Calculated properties

## monoclinic Cu₂SiS₃
r2SCAN+D4 results
low-frequency dielectric constant: 9.7

## Ca₂BrCl₇ (space group P1)
PBEsol results
low-frequency dielectric constant: 11.5

## Rb2PdS2 (space group Immm), +1% uniaxial strain along [100], other dimensions held
r²SCAN results
low-frequency dielectric constant: 8.6

## InPS₃Se (space group P1), +3% uniaxial strain along [001]
r²SCAN results
low-frequency dielectric constant: 8.7

## CsMg₄PAs₂ (space group P4/mmm), +1% biaxial strain in the (100) plane
r²SCAN results
low-frequency dielectric constant: 12.7

## SrBiAsO₆ (space group P312)
BLYP results
low-frequency dielectric constant: 12.6

## Rb₂NaTcO₄ (space group I4̄)
PBEsol results
remark: doubtful
low-frequency dielectric constant: 9.2

## Li2O (space group Fm-3m), +1.5% uniaxial strain along [001]
PBEsol results
low-frequency dielectric constant: 7.6
measured: unstrained Li2O (Fm-3m): static permittivity 8.1 (single crystal, 298 K)

## K₂GeCl₆ (space group I4/m), +1.5% shear strain between [100] and [001]
r²SCAN results
low-frequency dielectric constant: 7.0

## Cs3RbC4N4 (space group Fmm2)
PBEsol results
low-frequency dielectric constant: 5.2

## Sn₃GeO₈ (space group P4̄m2), at 10 GPa
PBEsol results
low-frequency dielectric constant: 11.8

## HfZr₂SiO₈ (space group I4̄2m), at 5 GPa
PBEsol results
low-frequency dielectric constant: 20.8

## Rb3AlH6 (space group Fm-3m)
r²SCAN results
low-frequency dielectric constant: 9.6

## CsGaGeBrCl₅ (space group P1)
PBEsol results
low-frequency dielectric constant: 13.6

## TiGeO₄ (space group I4̄m2)
PBEsol results
low-frequency dielectric constant: 17.2

## Mg₂PN₃ (space group Cmc2₁), +1% uniaxial strain along [001]
r²SCAN results
low-frequency dielectric constant: 9.2

## Sr₄SbBr₅ (space group C2/m)
r²SCAN results
low-frequency dielectric constant: 7.1

## LiAgGa₂S₄ (space group I4̄2m)
PBEsol results
low-frequency dielectric constant: 8.9

## Rb₂AgRhH₆ (space group P3̄m1), -4.5% biaxial strain in the (0001) plane
r²SCAN results
low-frequency dielectric constant: 7.4

## CsLuSTe (space group R3m)
PBEsol results
low-frequency dielectric constant: 14.1

## MgCdZnTe₃ (space group P6₃mc)
PBEsol results
remark: doubtful
low-frequency dielectric constant: 10.3

## SrZn2F6 (space group P-31m), +1% uniaxial strain along [1-100]
r²SCAN results
low-frequency dielectric constant: 7.5

## Ir₄As₄Te₃Se (space group R3)
r²SCAN results
low-frequency dielectric constant: 21.1

## Mg₂SnSiN₄ (space group I4̄2m), -1.5% uniaxial strain along [100]
r2SCAN+D3(BJ) results
low-frequency dielectric constant: 8.8

## Ca6ZrSe8 (space group Fm-3m), at 1 GPa
PBEsol results
low-frequency dielectric constant: 13.5

## lanthanum orthotantalate (space group Cmc2₁), -1.2% biaxial strain in the (010) plane
r²SCAN results
low-frequency dielectric constant: 41.2
measured: unstrained LaTaO4 (monoclinic P21/c): static permittivity 21.2 (ceramic, 300 K, infrared reflectivity fit)

## YInSe₃ (space group Pnma)
r²SCAN results
low-frequency dielectric constant: 28.9

## Ba₂BiTaO₆ (space group R3̄), at 5 GPa
r²SCAN results
low-frequency dielectric constant: 63.6

## LiTaF6 (space group C2/m)
PBEsol results
low-frequency dielectric constant: 6.1

## MgY₂O₄ (space group Fd3̄m)
r2SCAN+D3(BJ) results
low-frequency dielectric constant: 12.4

## Cs₃K₂LiSb₂ (space group R3̄m)
r²SCAN results
low-frequency dielectric constant: 13.1

## wurtzite gallium(III) phosphide (space group P6₃mc), at 1 GPa
PBEsol results
low-frequency dielectric constant: 12.2
measured: GaP (zincblende, F-43m) at ambient pressure: static permittivity 11.1 (300 K)